DFT results

As measured, unstrained BaTiO3 (R3m) has a volume of 12.84 Å³/atom (diffraction). When rhombohedral BaTiO₃ (under uniaxial strain of +0.8% in the [0001] direction) is calculated with PBE, the cell volume per atom is 13.6 Å3/atom. We ran PBEsol on intermetallic Au₂AgSn [Amm2] (under uniaxial strain of +3% in the [001] direction) and found that its cell volume per atom is 18.5 Å3/atom. In experiments on unstrained Si3N4 (P63/m), the volume is 10.39 Å³/atom (150 K, diffraction). We ran GFN1-xTB (tight binding) on willemite-II Si₃N₄ (under uniaxial strain of -2.4% in the [111] direction) and found that its cell volume per atom is 10.3 Å3/atom. When Ir2Au2Ga3Al3 [Pm] (+0.8% uniaxial strain along [001]) is calculated with PET-MAD-S 1.6 (machine-learned potential), the cell volume per atom is 16.6 Å3/atom.